Calculated properties

Formula & Space group & Case & Theory & Remark & Volume [Å³/atom] & expt. \\
\hline
Mg2SnSiAs4 & I-4 & - & HSE06 & - & 25.4 & - \\
C$_{10}$H$_{18}$ & P2$_1$/c, #14 & - & r2SCAN+D3(BJ) & - & 7.3 & volume 7.68 Å³/atom (100 K, diffraction) \\
UBi$_2$O$_6$ & P-3m1, #164 & biaxially strained by +1% in the (0001) plane & PBEsol & - & 13.8 & - \\
selenious anhydride (SeO$_2$) & P1, #1 & - & rev-vdW-DF2 & - & 15.9 & SeO2 (P42/mbc): volume 14.58 Å³/atom (139 K, diffraction) \\
CsPbBr3 & P4/mbm & -2% uniaxial strain along [001] & PBEsol & - & 38.9 & unstrained CsPbBr3 (Pnma): volume 39.66 Å³/atom (293 K, diffraction) \\
HfVSe$_3$Te & Pm, #6 & - & r2SCAN+rVV10 & - & 24.2 & - \\
Ti$_3$Pd$_5$ & P4/mmm, #123 & - & MS2 & - & 15.2 & - \\
RhSbTe & Pmn21 & - & LAK & - & 24.5 & - \\
Ta$_5$Nb$_4$ & I4/mmm, #139 & - & PBEsol & - & 17.6 & - \\
PtCu2Al3 & P-3m1 & - & BEEF-vdW & - & 13.9 & - \\
niobium diphosphide (NbP$_2$) & C2/m, #12 & biaxially strained by -2% in the (010) plane & r2SCAN & - & 15.7 & - \\
AgAuGa$_2$Te$_8$ & P-1, #2 & - & HSE06 & doubtful: it relaxed to a cell whose proportions differ from the given one's by over 8% & 29.5 & - \\